DFT results

K2Li2PdO4 [C2/m] by HSE => calculated smallest direct band-gap energy Eg,dir 2.86 eV, calculated fundamental gap including spin–orbit effects 2.58 eV
α-manganese monoselenide [Fm-3m] by GW (G0W0@r2SCAN) => calculated smallest direct band-gap energy Eg,dir 2.88 eV, calculated fundamental gap including spin–orbit effects 2.33 eV, QP weight at the VBM 0.76, QP renormalization factor Z_CBM 0.77 [experiment: band gap = 2.5 eV (NaCl type); MnSe (F-43m): band gap = 3.4 eV (film)]
H6MnRbZn [P-6m2] by HSE => calculated smallest direct band-gap energy Eg,dir 2.12 eV
C15H12N2O [P-1] by HSE => calculated smallest direct band-gap energy Eg,dir 3.49 eV, calculated fundamental gap including spin–orbit effects 3.49 eV
Cl2CrO2 [P21] by HSE => calculated smallest direct band-gap energy Eg,dir 3.50 eV, calculated fundamental gap including spin–orbit effects 3.46 eV
C8H20N4P2S2 [P21/c] by HSE => calculated smallest direct band-gap energy Eg,dir 3.89 eV, calculated fundamental gap including spin–orbit effects 3.84 eV
La4O4Se4Ti [C2/m] by HSE => calculated smallest direct band-gap energy Eg,dir 1.51 eV, calculated fundamental gap including spin–orbit effects 1.43 eV
As2O8Rb2Zr [P-3] by HSE => calculated smallest direct band-gap energy Eg,dir 6.16 eV, calculated fundamental gap including spin–orbit effects 6.13 eV